First-principles data

| Crystal | Space group | System | Theory | Remark | Result | experimental value |
|---|---|---|---|---|---|---|
| rhombohedral CuPF4 | No. 166 | - | r2SCAN | - | electron band mass 1.30 m₀ | - |
| cubic PbTiO3 | No. 221 | - | PBEsol | - | average volume per atom 12 Å³ per atom | PbTiO3 (P4mm): volume = 12.63 Å³/atom (diffraction) |
| tetragonal LiAlO2 | No. 92 | +1% biaxial strain in the (001) plane, other dimensions held | PBE | - | electron band mass 0.47 m₀ | - |
| Ag5AuIn2 | C222 | -1.6% uniaxial strain along [010] | PET-OMat-S (machine-learned potential) | - | E_strained − E_unstrained 0.298 meV/atom; uniaxial tensile stress (negative in compression) -0.184 GPa | - |
| orthorhombic In3AlP3Sb | No. 25 | on the lattice of In3AlAs3Sb | PBEsol | doubtful: the gap is so narrow that the bands may be crossed or inverted | computed band gap 0.1 eV | - |
| rhombohedral MgCdZn3S5 | No. 160 | - | PBEsol | doubtful: it includes the strain energy of another functional's geometry | ΔH_f -0.9 eV atom⁻¹ | - |
| TiReS3Se | P3m1 | - | rev-vdW-DF2 | - | mean density of states in a window of roughly ±0.2 eV centred on E_F 0.648 states/eV per atom | - |
| monoclinic Mg2SiGeN4 | No. 7 | -0.75% biaxial strain in the (010) plane | PBEsol | - | lattice parameter a 5.050 Å; lattice constant b 5.419 Å; cell length c 8.217 Å; mass per unit volume 3.836 g/cm³; mean nearest-neighbour distance 1.838 Å; minimum distance from Mg to its nearest neighbors 2.048 Å | - |
| tetragonal HfRu2TiO8 | No. 99 | - | WC | - | electron band mass 1.93 m₀ | - |
| trigonal CSi3 | No. 156 | +1.8% shear strain between [0001] and [1-100] | GFN1-xTB (tight binding) | - | mean density of states in a window of roughly ±0.2 eV centred on E_F 0.047 states/eV per atom; E_strained − E_unstrained 0.847 meV/atom; shear stress 0.922 GPa | - |
| orthorhombic PbTa2O6 | No. 62 | -0.8% uniaxial strain along [001] | PBEsol | - | E_strained − E_unstrained 0.465 meV/atom; uniaxial tensile stress (negative in compression) -1.233 GPa | - |
| cubic AlN | No. 216 | - | PBE+D3(BJ)-ATM | - | average volume per atom 10 Å³ per atom | AlN (P63mc): volume = 10.43 Å³/atom (diffraction) |
| GeSnSSe3 | - | two-dimensional structure | PBE | doubtful | CBM depth below vacuum 5.6 eV | - |
| SnSb2Se2Te2 | R-3m | +0.8% biaxial strain in the (0001) plane | PBEsol | - | mean density of states in a window of roughly ±0.2 eV centred on E_F 0.252 states/eV per atom; E_strained − E_unstrained 0.720 meV/atom; mean biaxial stress (tension positive) 0.473 GPa | - |
| wurtzite GaP | P63mc | - | PBE | - | electron band mass 0.18 m₀ | GaP (F-43m): electron mass = 0.334 m_e (n-type, cyclotron mass, B along [110], pulsed-field cyclotron resonance) |
| trigonal PtTe2 | No. 164 | at 4.5 GPa | LDA | - | mean density of states in a window of roughly ±0.2 eV centred on E_F 0.408 states/eV per atom; direction-averaged ω_p 5.515 eV; unscreened plasma energy in the basal plane 5.760 eV; c-axis Drude plasma frequency 4.990 eV; orientation-averaged ρλ product 14.15 10⁻¹⁶ Ω m²; resistivity–mean free path product in the basal plane 13.45 10⁻¹⁶ Ω m² | PtTe2 (P-3m1) at ambient pressure: plasma energy = 3.43 eV (in the basal plane, 10 K, Drude-Lorentz fit to infrared conductivity) |
| LiCaGaF6 | P-31c | - | PBE0@PBE | - | computed band gap 9.5 eV | - |
| AlNbO4 | P-4m2 | at 8 GPa | PBE | - | average volume per atom 10 Å³ per atom | - |
| trigonal YScInN3 | No. 156 | - | r2SCAN+rVV10 | - | average volume per atom 13 Å³ per atom | - |
| ScInSiGeO7 | P1 | +2.4% biaxial strain in the (001) plane | r2SCANh | - | computed E_g^dir 4.750 eV | - |
| cubic MgIn3 | No. 221 | - | SCAN | doubtful: it includes the strain energy of another functional's geometry | ΔH_f -0.1 eV atom⁻¹ | - |
| tetragonal LaPd2Ge2 | No. 139 | at 6 GPa | PBE | - | lattice parameter a 4.326 Å; cell length c 10.07 Å; mass per unit volume 8.763 g/cm³; mean nearest-neighbour distance 2.651 Å; minimum distance from La to its nearest neighbors 3.298 Å; maximum distance from La to its first-shell neighbors 3.318 Å | LaPd2Ge2 (CeAl2Ga2 type, I4/mmm) at ambient pressure: a = 4.338, c = 10.063 Å |
| tetragonal Cu6SbSn | No. 123 | - | SevenNet-l3i5 (machine-learned potential) | - | average volume per atom 15 Å³ per atom | - |
| tetragonal WReO6 | No. 123 | at 3 GPa | PBE | - | average volume per atom 13 Å³ per atom | - |
| trigonal Ge2SbAlTe5 | No. 156 | - | rev-vdW-DF2 | - | lattice parameter a 4.184 Å; cell length c 16.86 Å; mass per unit volume 6.053 g/cm³; mean nearest-neighbour distance 2.910 Å; minimum distance from Te to its nearest neighbors 2.789 Å; maximum distance from Te to its first-shell neighbors 3.231 Å | - |
| tetragonal LuYAl2O6 | No. 123 | - | r2SCAN | doubtful: it includes the strain energy of another functional's geometry | ΔH_f -3.5 eV atom⁻¹ | - |
| trigonal TiW3CN3 | No. 156 | - | PET-OMat-S (machine-learned potential) | without LO-TO splitting | highest phonon wavenumber at q = 0 (without LO–TO splitting) 710 cm⁻¹ | - |
| GaAlAsSb | P3m1 | on the lattice of GaAlPSb | HSE06@PBE | - | computed E_g^dir 1.146 eV | - |
| WMoTe4 | Pmmn | +0.75% uniaxial strain along [001] | rVV10 | - | maximum distance from Mo to its first-shell neighbors 2.774 Å; mean ε_trans -0.165 % | - |
| monoclinic Hf2NbVN4 | No. 12 | -1.6% uniaxial strain along [010] | PBEsol | - | lattice parameter a 10.23 Å; lattice constant b 3.067 Å; cell length c 5.415 Å; mass per unit volume 11.07 g/cm³; mean nearest-neighbour distance 2.159 Å; minimum distance from N to its nearest neighbors 2.139 Å | - |
| orthorhombic NbMo2 | No. 69 | - | PBE | - | mean density of states in a window of roughly ±0.2 eV centred on E_F 0.538 states/eV per atom; average Fermi velocity 7.781 10⁵ m/s | - |
| cubic ReSTe | No. 216 | - | r2SCAN | - | computed band gap 0.3 eV | - |